Calculated properties

wurtzite gallium mononitride
functional: r²SCAN
remark: without LO-TO splitting
highest-frequency Γ mode without LO–TO splitting: 696 cm-1
expt.: highest zone-centre phonon 692 cm⁻¹ (300 K, inelastic x-ray scattering)

MnGeAs2 (I-42d)
functional: r²SCAN
calculated E_gap: 1.07 eV

chalcopyrite silver aluminum ditelluride
functional: B3LYP
enthalpy of formation: -0.61 eV per atom

dysprosium orthovanadate (I4_1/amd, tetragonal)
functional: GGA-PBEsol
bulk modulus: 143 GPa
expt.: bulk modulus 118 GPa (powder, high-pressure X-ray diffraction in boron nitride)

thallium monochloride (Pm-3m, cubic)
functional: revTPSS
cell parameter a: 3.810 angstrom
expt.: a = 3.842 Å

strontium dinitrate (Pa-3, cubic)
functional: PBE0
remark: of the electrons alone, at long wavelengths
refr. index: 1.53
birefringence: 0.000
expt.: refractive index 1.567 (cubic, at 589 nm)

hcp Tb (P63/mmc)
functional: r²SCAN
remark: in its own antiferromagnetic order; 4f moments left out
net spin moment: 0.00 μ_B/atom
expt.: saturation moment per atom 9.34 μB (hcp, 0 K)

α-tetraphosphorus trisulfide
functional: r²SCAN0
cell volume per atom: 27.1 Å^3/atom
expt.: volume 24.29 Å³/atom (diffraction)

BST 50/50 (Fm-3m, cubic)
functional: rev-vdW-DF2
enthalpy of formation: -3.35 eV per atom

Ho-Au compound HoAu3 (Pmmn, orthorhombic)
functional: BLYP
cell volume per atom: 21.6 Å^3/atom
expt.: volume 19.13 Å³/atom (diffraction)

Sm-Pd-Al compound SmPd2Al3 (P6/mmm, hexagonal)
functional: r²SCANh
cell parameter a: 5.417 angstrom
lattice constant c: 4.186 angstrom
expt.: a = 5.397, c = 4.199 Å (single crystal, 20 K, single-crystal neutron diffraction)

CdI2-type manganous iodide
functional: r²SCAN
enthalpy of formation: -0.84 eV per atom
expt.: formation enthalpy -59.3 kcal/mol (298 K)

CsNO3 (P31)
functional: r²SCAN
cell parameter a: 10.881 angstrom
lattice constant c: 7.709 angstrom
expt.: a = 10.95, c = 7.8 Å (diffraction)

orthorhombic silicon(IV) sulfide (Ibam, orthorhombic)
functional: revPBE
remark: it relaxed far from the starting structure
cell parameter a: 7.667 angstrom
cell parameter along the b axis: 13.413 angstrom
lattice constant c: 5.619 angstrom
expt.: a = 5.564 Å (structure determination, on the paper's own axes)

olivine lithium nickel phosphate
functional: r²SCAN+rVV10
remark: the highest of several in any direction; with HSE06's ε∞
ν_LO(Γ): 1182 cm-1

famatinite-type Cu3SbSe4
functional: r²SCAN+rVV10
c33: 87.4 GPa
c44: 32.6 GPa
c66: 30.8 GPa

cotunnite-type barium dihydride
functional: r²SCAN
cell parameter a: 6.839 angstrom
cell parameter along the b axis: 4.160 angstrom
lattice constant c: 7.901 angstrom
expt.: a = 6.782, b = 4.16, c = 7.843 Å (orthorhombic cotunnite-type, 298 K, Pnma setting, neutron powder diffraction, on the paper's own axes)

MnP-type platinum monosilicide
functional: vdW-DF2
cell parameter a: 6.052 angstrom
cell parameter along the b axis: 3.715 angstrom
lattice constant c: 6.130 angstrom
expt.: a = 5.61, b = 3.6, c = 5.95 Å (powder, X-ray diffraction, on the paper's own axes)

beta-dipotassium sulfate
functional: vdW-DF-cx
calculated minimum direct band gap: 5.63 eV

CsTbCdSe3 (Cmcm)
functional: RPBE
enthalpy of formation: -1.34 eV per atom

Tl2Hg3Se4 (thallium mercury selenide) (C2/c, monoclinic), geometry from r2SCAN plus rVV10 nonlocal correlation
functional: CAM-B3LYP
calculated minimum direct band gap: 4.36 eV
expt.: optical gap 1.57 eV (at an unstated temperature)

double perovskite strontium yttrium tantalate
functional: r²SCAN
remark: of the electrons alone, at long wavelengths
birefringence: 0.0102

zinc-blende silver monoiodide
functional: HSEsol
clamped-ion dielectric permittivity ε(∞): 4.54
expt.: electronic permittivity 4.9 (zincblende)

eulytine (bismuth orthosilicate)
functional: vdW-DF3-opt2
bulk modulus: 68 GPa

NaV2O5 (Pmmn)
functional: HSE06
cell volume per atom: 12.6 Å^3/atom
expt.: volume 12.25 Å³/atom (295 K, diffraction)

potassium fluoride (Fm-3m, cubic)
functional: rev-vdW-DF2
c33: 73.6 GPa
c44: 13.0 GPa
c66: 13.0 GPa
expt.: C44 12.65 GPa (single crystal, 240 K)

BiTl2P2S7 (C2/c, monoclinic)
functional: BLYP
remark: it relaxed far from the starting structure
cell volume per atom: 32.5 Å^3/atom
expt.: volume 25.30 Å³/atom (175 K, diffraction)

LaNi12B6 (Cmc21)
functional: HSE06+D3
net spin moment: 0.05 μ_B/atom

spinel zinc thiochromite (Fd-3m, cubic)
functional: BLYP
cell volume per atom: 19.0 Å^3/atom
expt.: volume 17.78 Å³/atom (diffraction)

MAX-phase V2GeC
functional: GGA-PBEsol
remark: the same as without the splitting, since it is a metal in PBEsol
highest Γ-point phonon frequency including LO-TO splitting: 700 cm-1

Fe2B2O5 (P-1)
functional: r²SCAN+rVV10
cell parameter a: 3.218 angstrom
cell parameter along the b axis: 6.126 angstrom
lattice constant c: 9.289 angstrom
angle between the b and c axes: 104.11 degrees
lattice parameter β: 89.96 degrees
unit cell angle ∠(a, b): 91.74 degrees
expt.: a = 3.239, b = 6.168, c = 9.387 Å (single crystal, single-crystal X-ray diffraction, on the paper's own axes)

InPS4 (I-4, tetragonal)
functional: revTPSS
cell parameter a: 5.801 angstrom
lattice constant c: 8.870 angstrom
expt.: a = 5.623, c = 9.058 Å (diffraction)